DFT results

formula  symmetry  case  functional  remark  net magnetic moment μ [μB/atom]  experiment
Fe2BiTiO6  R3, rhombohedral  uniaxially strained by +1.6% along [1-100]  PBEsol  not the ground state  0.90  -
D019 GaMn3  P6_3/mmc, hexagonal  same cell size and shape as Mn3Sn  r2SCAN  -  2.58  unstrained GaMn3 (Ni3Sn type (D0_19), P63/mmc): saturation moment per atom 0.015 μB (0 K, from saturation magnetization)
FePt3Co2  Pmmm  -  WC  -  1.33  -
NiCo2Fe3  Cmmm, orthorhombic  same cell size and shape as Fe3Co2Pd  revPBE  -  2.13  -
MnCaSi  P4/nmm, tetragonal  -  r2SCAN  -  0.77  -
VYSe4  P-6m2, hexagonal  -  PBE+D3(BJ)  -  0.17  -
TiHf2NbO8  C2/m  -  PBEsol  -  0.08  -
Mn6ZnSi4  R-3m  -  PBE  -  0.93  -
PdFe7B4  Amm2, orthorhombic  external pressure of 2.5 GPa  optB86b-vdW  -  1.10  -
CoTi  Pm-3m, cubic  biaxially strained by +1.5% in the (001) plane  LDA  doubtful  0.00  -
Pb2VMn2O8  P2_1/m, monoclinic  -  PBE+U  -  0.54  -
Co9MgCa2  R3m, rhombohedral  -  PBE  -  1.12  -
Mn2Bi2O3Se2  I4/mmm, tetragonal  uniaxially strained by +3% along [100]  LDA  not the ground state  0.94  -
SbVCl4I4  Pmmm  +1.5% shear strain between [100] and [001]  PBE+D3(BJ)  -  0.09  -
NbVS4  Cmmm, orthorhombic  biaxially strained by +2% in the (001) plane  PBE  -  0.18  -
ordered MnS0.5Se0.5  P3m1, trigonal  biaxially strained by +1.6% in the (10-10) plane  TPSS  not the ground state  2.50  -
Nb2TiVO8  Cm  -1.6% biaxial strain in the (001) plane  HSE06  -  0.17  -
CdCl2-type nickelous chloride  -  biaxially strained by -3% in the (0001) plane  B3LYP  -  0.67  -
Co6Ir  Cmcm, orthorhombic  -  vdW-DF-cx  -  1.40  -
NiN6H12O4  C2/m  -  r2SCAN+rVV10  -  0.09  -
Fe4CdO7  C2/c, monoclinic  -  PBE+U  -  0.00  -
NiFe  R-3m  -  PBE  -  1.61  NiFe (alloy, Fm-3m): saturation moment per atom 1.64 μB (magnetic induction)
Fe2Sr3O5  Immm, orthorhombic  (001) in-plane biaxial strain of +1%, no out-of-plane cell relaxation  LDA  doubtful  0.51  -
AlCuFe2  Pmmm, orthorhombic  -  PBE  -  1.08  AlCuFe2 (F-43m): saturation moment per atom 0.825 μB (polycrystal, 5 K, SQUID magnetometry at 5 T)
Cr2NaO4  I4_1/amd, tetragonal  same cell size and shape as NaMo2O4  PBEsol  -  0.00  -
HfTi2VO8  Cmmm  +1.6% biaxial strain in the (010) plane  PBE  -  0.08  -
Ta2FeBiO8  Cm, monoclinic  uniaxially strained by +2% along [010]  PBEsol  -  0.42  -
Fe2CuSe4  Fd-3m, cubic  -  HSE03  -  0.27  -
VMnO3  P2_1/c, monoclinic  -  PBE+U  -  0.00  -
ZnCdEuP2  P3m1, trigonal  biaxially strained by +1.5% in the (11-20) plane  PW91  -  1.40  -
FeCo2CSn  P4/mmm, tetragonal  -  PBE  doubtful  0.48  -
C14 ScFe2  P63/mmc  -  PBEsol  -  0.81  net moment 0.773 μB/atom (at 4 K, from magnetisation isotherms, on a powder)